As1 Hf1 Mn1 [Pnma, #62] by r2SCAN => rigidity modulus 76 GPa, elastic modulus 191 GPa
PbSi6 [P-3m1] by r2SCAN => heat of formation 0.0 eV per atom
Sr5O4 [Cmcm] by r2SCAN => heat of formation -2.6 eV per atom
sulvanite-type copper tantalum selenide by r2SCAN+rVV10 => theoretical VBM–CBM gap 1.7 eV; vs measured: band gap 2.43 eV (powder, optical absorption)
Au1 Ga1 Hf1 O3 [Pbca, #61] by r2SCAN => cell volume per atom 13 A^3/atom
Ga1 Mn2 Ni3 [Cmmm, #65], double counting: fixed, bands: r2scan, kelvin: 600 by r2SCAN+DMFT at 600 K with a fixed double counting, paramagnetic => energy gap from paramagnetic DMFT 0.0 eV, largest persistent on-site moment along one axis in the paramagnetic DMFT solution 3.50 Bohr magnetons, largest DMFT instantaneous local moment m_inst along the spin quantisation axis 3.67 Bohr magnetons
NdPd3H4 [P63/mmc] by r2SCAN+rVV10 => heat of formation -0.4 eV per atom
Ti2SnO5 [P21/c] by r2SCAN+rVV10 => cell volume per atom 12 A^3/atom